DFT results

YSc3O6 (R-3, No. 148); HSE06 (remark: doubtful); hole mass (harmonic mean over directions): 2.120 m_e
Y7LuC3N (R3m, No. 160); BEEF-vdW; density of states within about 0.4 eV of the Fermi level: 0.765 states/eV per atom
arsenic(III) selenide (As2Se3) (P-3m1, No. 164); rev-vdW-DF2; energy of formation: -0.1 eV/atom; vs observed: As2Se3 (P21/c): formation enthalpy -86.11 kJ/mol (powder, 298.15 K, fluorine combustion calorimetry)
CdAlF5 (Immm, No. 71); HSE06; calculated band gap: 7.1 eV
Ti2CrIr2CuGa2 (P-4m2, No. 115), ordered P-4m2 structure with 100% unlike-atom pairs; r2SCAN; net moment: 0.3 μB/atom
zinc(II) oxide (ZnO) (P3m1, No. 156), (0001) plane strained biaxially by +3.6%, remaining dimensions unchanged; HSE06; reflectance at 589 nm: 12.75 %; refractive index at 589 nm: 2.111; extinction coefficient at 589 nm: 0.001; refractive index at 193 nm: 1.903; extinction coefficient at 193 nm: 0.388; vs observed: unstrained ZnO (P63mc): refractive index 2.01 (at 633 nm)
ZnMgSe2 (Cm, No. 8), Cm atomic arrangement; PET-OMAD-S (machine-learned potential); shear modulus (Hill average): 18.39 GPa; Young's modulus (Hill average): 49.48 GPa; highest zone-centre vibration of the computed cell: 320.2 cm⁻¹; energy relative to the Pmc21 order: 2.880 meV/atom; Poisson's ratio (Hill average): 0.345; longitudinal speed of sound in a polycrystal: 4.281 km/s
Ta3TiC2Ge2 (P3m1, No. 156); PET-OMat-S (machine-learned potential); bulk modulus: 191 GPa
W4VB6 (Cmmm, No. 65); SOGGA11; density of states within about 0.4 eV of the Fermi level: 0.406 states/eV per atom
BaPdPt2O6 (Cmmm, No. 65); MACE-MPA-0 (machine-learned potential); shear modulus (Hill average): 48.38 GPa; Young's modulus (Hill average): 130.0 GPa; Poisson's ratio (Hill average): 0.343; longitudinal speed of sound in a polycrystal: 4.732 km/s; transverse speed of sound in a polycrystal: 2.312 km/s; elastic Debye temperature: 325.6 K
FeRh2In (P4/mmm, No. 123); r2SCAN+rVV10; energy of formation: -0.4 eV/atom
HfRh4Ag2Si (P4/mmm, No. 123); HSE06; bulk modulus: 204 GPa
C6H9FO4 (P212121, No. 19); HSE06+D3(BJ); calculated smallest direct gap: 5.998 eV
MgCuSTe (P4/mmm); MS-B86bl; volume: 20 Å³/atom
BaPb2Te3 (P-3m1); PBEsol; onset of strong absorption (10 per μm): 1.773 eV; reflectance at 589 nm: 52.35 %; refractive index at 589 nm: 5.787; extinction coefficient at 589 nm: 1.587; refractive index at 193 nm: 1.313; extinction coefficient at 193 nm: 1.294
Sc4Se (Cmce, No. 64); SevenNet-0 (machine-learned potential); volume: 24 Å³/atom